Calculations on monoclinic sodium antimony disulfide with r2SCAN+rVV10 yield a modulus of rigidity of 17 GPa and a Young's modulus E of 43 GPa.
Calculations on orthorhombic Ca2Si (Pnma) with LAK yield a ΔH_f of -0.47 eV per atom. In experiments on it, the formation enthalpy is -168 kJ/mol (powder, 298 K, Knudsen effusion mass spectrometry and microbalance).
With DFT-PBE, we obtain for Zr3Si2 (P4/mbm) a modulus of rigidity of 88.5 GPa and a Young's modulus E of 217 GPa.
Calculations on RbAu3Se2 (P-3m1) with DFT-HSE06 yield a computed band-gap energy of 2.61 eV.
Calculations on PdHg2Pb2 (P4/mnc) (spin-paired calculation) with DFT-r2SCAN yield a cell volume per atom of 25.6 Å3/atom.
Calculations on WMo3Si8 (P4/mmm) with DFT-r2SCAN yield a K_0 of 223 GPa.
Calculations on LiCuF4 (I4/mcm) with DFT-HSE06 yield a computed smallest direct band-gap energy E_g,dir of 3.74 eV.
With DFT-HSE06, we obtain for Li4IrN2 (Immm) a computed band-gap energy of 0.00 eV.
With an independent-particle absorption spectrum (r2SCAN+D4, shifted to HSE06's gap), we obtain for Au4BrCl3 (Pmm2) (gap: HSE06, wavelength: 589, thickness: 500) an Abbe's number of 14.2.
Calculations on Na2AgPb (Cmcm) with DFT-r2SCAN yield a cell volume per atom of 26.3 Å3/atom.
Calculations on CrGe3O8 (Cmmm) with DFT-r2SCAN yield a cell volume per atom of 9.3 Å3/atom.
With DFT-PBE, we obtain for BaCaSiO4 (P3m1) a ΔH_f of -2.98 eV per atom.